{"compound": "AlBa3SiSn2", "space_group": "Imm2, no. 44", "system": "keeping the Ba3GaAlSn2 lattice", "method": "HISS+SOC", "density of states within about 0.2 eV of the Fermi energy [states/eV per atom]": 0.460}
{"compound": "zirconium germanide (Zr2Ge)", "space_group": "P4/nmm, no. 129", "method": "r2SCAN", "c33 [GPa]": 270.2, "c44 [GPa]": 71.43, "ν (Hill average)": 0.283, "polycrystalline longitudinal sound velocity [km s⁻¹]": 5.360, "vt (polycrystal) [km s⁻¹]": 2.949, "Debye temperature from elastic constants [K]": 359.6}
{"compound": "Mo2Se2TaTe4", "space_group": "P3m1, no. 156", "system": "keeping the Mo2VSe2Te4 lattice", "method": "HSE06", "theoretical VBM–CBM gap [eV]": 0.0}
{"compound": "CdCu2SSiTe3", "space_group": "Pc, no. 7", "method": "r2SCAN", "formation energy per atom [eV atom⁻¹]": -0.3}
{"compound": "wolframite InO4Ta", "method": "HSE06", "atomic volume [A^3/atom]": 12, "experimental value": "volume 11.98 Å³/atom (diffraction)"}
{"compound": "intermetallic CoPt3", "space_group": "P4/mmm, no. 123", "method": "PET-OMat-S (machine-learned potential)", "lowest optical phonon frequency at Γ (imaginary shown as negative) [cm^-1]": 77.57}
{"compound": "rubidium barium iridium oxide (Rb2BaIrO4)", "space_group": "I-4m2, no. 119", "system": "keeping the K2BaIrO4 lattice", "method": "HSE06", "theoretical VBM–CBM gap [eV]": 2.3}
{"compound": "intermetallic MnFe5Co2", "space_group": "Pmmm, no. 47", "method": "MACE-MPA-0 (machine-learned potential)", "lowest optical phonon frequency at Γ (imaginary shown as negative) [cm^-1]": 145.0}
{"compound": "intermetallic Y3Ni2MnAl3", "space_group": "P-62m, no. 189", "system": "120° spiral magnetic order", "method": "PBEsol", "remark": "doubtful", "energy relative to the ferromagnetically initialized state [meV per Mn atom]": -25.55}
{"compound": "hafnium titanium niobium nitride (Hf2Ti2NbN5)", "space_group": "R-3m, no. 166", "method": "TM", "density of states within about 0.2 eV of the Fermi energy [states/eV per atom]": 0.354}
{"compound": "TiNiCu2", "space_group": "F-43m", "method": "SCAN", "density of states within about 0.2 eV of the Fermi energy [states/eV per atom]": 0.756, "mean Fermi velocity ⟨vF⟩ [10⁵ m/s]": 3.653}
{"compound": "AlCu2GaRh2Ru2", "space_group": "P4mm, no. 99", "method": "PBEsol", "atomic volume [A^3/atom]": 13}
{"compound": "Ge2Pb3Sn", "space_group": "I-4m2, no. 119", "system": "(001) plane strained biaxially by -0.75%", "method": "PBEsol", "atomic volume [A^3/atom]": 33}
{"compound": "CoH4K2O10S2", "space_group": "P-1, no. 2", "method": "N12", "atomic volume [A^3/atom]": 12}
{"compound": "intermetallic Ta3TiMn8Al4", "space_group": "Pm-3m, no. 221", "method": "PBEsol", "atomic volume [A^3/atom]": 13}
{"compound": "Mg2S2Te3Zn3", "space_group": "R3m, no. 160", "method": "PBEsol", "remark": "without LO-TO splitting", "highest optical phonon frequency at Γ [cm^-1]": 328}
{"compound": "BIn3P4", "space_group": "R-3m, no. 166", "system": "under an applied pressure of 6 GPa", "method": "HSE06", "theoretical VBM–CBM gap [eV]": 0.0}
{"compound": "HfTaV2Ge2", "space_group": "P4mm", "method": "HSE06", "remark": "without LO-TO splitting", "highest optical phonon frequency at Γ [cm^-1]": 350}
{"compound": "In4Al2P3As3", "space_group": "P3m1", "method": "r2SCAN", "calculated density [g/cm³]": 4.570, "mean nearest-neighbour (NN) spacing [angstrom]": 2.506, "lattice parameter a [angstrom]": 4.129, "unit-cell edge length c [angstrom]": 20.45, "mean bond length between the P site and its 4 nearest neighbours [angstrom]": 2.530}
{"compound": "ScInGaAlO6", "space_group": "R3", "method": "PBEsol", "formation energy per atom [eV atom⁻¹]": -2.5}
{"compound": "intermetallic IrPtNi2Al4", "space_group": "R-3m, no. 166", "method": "r2SCAN", "atomic volume [A^3/atom]": 13}
{"compound": "Cu5Sn", "space_group": "Cmmm", "method": "PBEsol", "atomic volume [A^3/atom]": 13}
{"compound": "sodium lithium niobium oxide (NaLi3Nb4O12)", "space_group": "Im-3m, no. 229", "method": "HSE06", "electron effective mass [m_e]": 0.40}
{"compound": "Ga6AlAsSb6", "space_group": "R3m", "method": "r2SCAN", "lattice parameter a [angstrom]": 4.301, "unit-cell edge length c [angstrom]": 73.68, "calculated density [g/cm³]": 5.280, "mean nearest-neighbour (NN) spacing [angstrom]": 2.613, "minimum first-shell distance around As [angstrom]": 2.461, "maximum first-shell bond length around arsenic [angstrom]": 2.584}
{"compound": "Ag2Sc2SeTe3", "space_group": "Pc, no. 7", "method": "LDA", "electron effective mass [m_e]": 1.09}
{"compound": "potassium lithium niobium oxide (K3Li2Nb5O15)", "space_group": "P4/mbm, no. 127", "system": "(110) plane strained biaxially by +1.5%", "method": "HSE06", "theoretical lowest direct band-gap energy E_dir [eV]": 3.508, "hole conductivity effective mass (directional harmonic mean) [m_e]": 1.861, "strain energy Es [meV atom⁻¹]": 6.876, "direction-averaged in-plane stress σip (positive for tension) [GPa]": 5.675, "experimental value": "unstrained K3Li2Nb5O15 (P4bm): band gap 3.2 eV (298 K)"}
{"compound": "chalcopyrite-type CuN2P", "method": "PBEsol", "compression modulus [GPa]": 226}
{"compound": "W4SeTe7", "space_group": "Pm", "system": "+0.8% uniaxial strain along [100]", "method": "r2SCAN+rVV10", "theoretical VBM–CBM gap [eV]": 0.9}
{"compound": "Ta4Ir5Bi5", "space_group": "I-4", "method": "MACE-MPA-0+D3(BJ) (machine-learned potential)", "VRH shear modulus G [GPa]": 14.70, "VRH Young's modulus [GPa]": 42.26, "c11 [GPa]": 127.0, "c12 [GPa]": 106.4, "c13 [GPa]": 105.0, "c33 [GPa]": 133.3}
{"compound": "Al4O4Si", "space_group": "Cmc21, no. 36", "method": "r2SCAN", "median energy of optical transitions [eV]": 6.179}
{"compound": "lead oxide (PbO2)", "space_group": "Fm-3m, no. 225", "system": "under an applied pressure of 1.5 GPa", "method": "GW (G₀W₀@PBEsol)", "theoretical VBM–CBM gap [eV]": 0.0, "experimental value": "PbO2 (β, P42/mnm) at ambient pressure: optical gap 1.7 eV"}
{"compound": "InFeIr2", "space_group": "P4/mmm", "system": "P4/mmm order with 33% unlike pairs", "method": "PBEsol", "atomic volume [A^3/atom]": 15}